{"compound": "Sn4ZnPbS2Te4", "space_group": "Cm", "method": "HSE", "computed energy gap [eV]": 0.80}
{"compound": "GaMoO4F", "space_group": "P4/nmm", "system": "at 8 GPa", "method": "SevenNet-0 (machine-learned potential)", "remark": "without LO-TO splitting", "maximum zone-center phonon frequency (no LO-TO splitting) [cm-1]": 978}
{"compound": "ordered Mg0.25Hg0.75Se0.25Te0.75", "space_group": "R3m", "system": "(0001)-plane biaxial strain: -1.6%", "method": "PET-OMat-S (machine-learned potential)", "volume [A^3/atom]": 34.1}
{"compound": "Ca2Co4B4ON", "space_group": "Cmmm", "method": "GGA-PBEsol", "near-Fermi-level density of states (DOS, window half-width ≈ 0.4 eV) [states/eV per atom]": 0.528, "Hill-averaged shear modulus GH [GPa]": 96.89, "VRH Young's modulus [GPa]": 250.0, "maximum zone-centre vibrational frequency of the computational cell [cm-1]": 1202, "excess enthalpy over a mechanical mixture of I4/mmm CaCo2B2N and I4/mmm CaCo2B2O [meV atom⁻¹]": -6.046, "Poisson's ratio (Hill)": 0.290}
{"compound": "Sr2TiPbO6", "space_group": "Fm-3m", "system": "at the lattice parameters of Ba2TiPbO6", "method": "LDA", "one-third of the trace of the high-frequency dielectric tensor": 5.873, "directionally averaged long-wavelength refractive index": 2.423, "birefringence (ne − no)": 0.000}
{"compound": "CaScPt2Ga2", "space_group": "P-3m1", "system": "at the lattice parameters of SrScPt2Ga2", "method": "GGA-PBEsol", "near-Fermi-level density of states (DOS, window half-width ≈ 0.2 eV) [states/eV per atom]": 0.610, "polarization-averaged intraband plasma energy [eV]": 5.051, "ħω_p,ab [eV]": 5.674, "Drude plasma energy ħω_p along the c axis [eV]": 3.487, "ρ0λ averaged over transport directions [10⁻¹⁶ Ω m²]": 11.87, "bulk resistivity × MFP, basal plane [10⁻¹⁶ Ω m²]": 9.761}
{"compound": "L10 NbIr", "system": "uniaxial [100] strain of -1.5%, laterally clamped", "method": "LDA", "computed energy gap [eV]": 0.00, "lab value": "unstrained NbIr (phase not stated): band gap 0 eV (a metal, no gap)"}
{"compound": "Sr6PtAg", "space_group": "Amm2", "method": "GGA-PBEsol", "near-Fermi-level density of states (DOS, window half-width ≈ 0.2 eV) [states/eV per atom]": 0.817, "Hill-averaged shear modulus GH [GPa]": 10.25, "VRH Young's modulus [GPa]": 26.20, "Poisson's ratio (Hill)": 0.278, "polycrystalline P-wave velocity [km/s]": 2.721, "transverse acoustic velocity vT in polycrystalline form [km/s]": 1.509}
{"compound": "SnSi6C7", "space_group": "I-4m2", "method": "GGA-PBEsol", "remark": "without LO-TO splitting", "maximum zone-center phonon frequency (no LO-TO splitting) [cm-1]": 905}
{"compound": "BaAl2PtSi", "space_group": "I4mm", "method": "HSE", "E_f [eV/atom]": -0.78}
{"compound": "Hf2TiS5Se", "space_group": "Cm", "system": "+1.5% uniaxial deformation along [100]", "method": "rVV10", "wavenumber of the lowest-lying optical phonon at the Brillouin zone centre (negative if imaginary) [cm-1]": -82.57}
{"compound": "YNi4Cu", "space_group": "F-43m", "method": "TM", "computed energy gap [eV]": 0.00}
{"compound": "B2NP", "space_group": "P-4m2", "system": "under 6 GPa pressure", "method": "PET-OMAD-S (machine-learned potential)", "lattice thermal conductivity at 300 K, averaged over x, y and z [W/mK]": 114.5, "phonon thermal conductivity perpendicular to the c-axis at 300 K [W/mK]": 117.0, "lattice thermal conductivity parallel to c (300 K) [W/mK]": 109.5, "average lattice thermal conductivity of the isotopically pure crystal at 300 K [W/mK]": 122.4}
{"compound": "Sn2GeSi2C", "space_group": "Cm", "method": "PET-OMAD-S (machine-learned potential)", "volume [A^3/atom]": 20.7}
{"compound": "La2PtCuZn4", "space_group": "Amm2", "method": "HSE", "computed energy gap [eV]": 0.00}
{"compound": "Sr2SnS4", "space_group": "P2_1/m", "method": "r²SCAN", "wavenumber of the lowest-lying optical phonon at the Brillouin zone centre (negative if imaginary) [cm-1]": -69.17, "one-third of the trace of the high-frequency dielectric tensor": 4.561, "directionally averaged long-wavelength refractive index": 2.136}
{"compound": "SrAgPdSi2", "space_group": "I-4m2", "method": "r²SCAN", "c-axis resistivity scaling figure of merit (ρ0λ) [10⁻¹⁶ Ω m²]": 9.803}
{"compound": "Ba2Lu2O5", "space_group": "P4/mmm", "system": "at 4 GPa", "method": "PBEsol+D3(BJ)", "volume [A^3/atom]": 16.0}
{"compound": "CdHe2TiF6", "space_group": "Fm-3m", "method": "r²SCAN", "E_f [eV/atom]": -2.59}
{"compound": "MgInAlTe4", "space_group": "I-4", "system": "+1% uniaxial deformation along [100]", "method": "TASK", "computed smallest direct gap [eV]": 2.633}
{"compound": "GaAsO4", "space_group": "I41/amd", "method": "GGA-PBEsol", "static dielectric constant": 54.4}
{"compound": "NaGaO2 (sodium metagallate)", "space_group": "I-42d", "method": "HSE", "computed smallest direct gap [eV]": 4.494}
{"compound": "ordered Sn0.25Ge0.375Si0.375", "space_group": "Cmm2", "method": "SG4", "volume [A^3/atom]": 24.1}
{"compound": "InBiO4", "space_group": "P2/c", "system": "(001)-plane biaxial strain: -1.5%", "method": "PET-OMAD-S (machine-learned potential)", "wavenumber of the lowest-lying optical phonon at the Brillouin zone centre (negative if imaginary) [cm-1]": 97.95}
{"compound": "CuAgTe4O10", "space_group": "P-1", "method": "HLE16", "maximum local spin moment [μB]": 0.001}
{"compound": "NaRuF6", "space_group": "R-3", "system": "(0001)-plane biaxial strain: -0.5%", "method": "r²SCAN", "a-axis lattice constant [Å]": 5.205, "lattice parameter c [Å]": 14.78, "ρ_calc [g/cm3]": 3.420, "average nearest-neighbor distance [Å]": 1.919, "minimum first-shell coordination distance d_min of Ru [Å]": 1.867, "distance from ruthenium to the furthest atom in its first coordination sphere [Å]": 1.867, "lab value": "unstrained NaRuF6 (R-3): a = 5.31, c = 14.77 Å (powder XRD)"}
{"compound": "Fe7Al2", "space_group": "P-3m1", "system": "(0001)-plane biaxial strain: +1.2%", "method": "GGA-PBEsol", "net magnetization [μB/atom]": 1.60}
{"compound": "HfZrMoRh", "space_group": "P4mm", "method": "optB86b-vdW", "E_f [eV/atom]": -0.50}
{"compound": "Ca2PdCuAl4", "space_group": "Amm2", "method": "PET-MAD-S 1.6 (machine-learned potential)", "volume [A^3/atom]": 19.6}
{"compound": "Cu3Te2", "space_group": "P-3m1", "method": "LDA", "remark": "without LO-TO splitting", "maximum zone-center phonon frequency (no LO-TO splitting) [cm-1]": 196}
{"compound": "PbO", "space_group": "Imm2", "system": "-0.8% biaxial strain in the (001) plane", "method": "r²SCAN", "a-axis lattice constant [Å]": 3.543, "unit-cell parameter b [Å]": 13.76, "lattice parameter c [Å]": 4.903, "ρ_calc [g/cm3]": 9.304, "average nearest-neighbor distance [Å]": 2.267, "minimum first-shell coordination distance d_min of Pb [Å]": 2.235, "lab value": "PbO (phase not stated): density 9.53 g/cm³ (specific gravity; yellow lead oxide, sold as litharge)"}
{"compound": "Ti2GaN", "space_group": "R3m", "method": "PET-OMAD-S (machine-learned potential)", "bulk modulus K [GPa]": 147, "lab value": "Ti2GaN (P63/mmc): bulk modulus 189 GPa (anvil cell compression)"}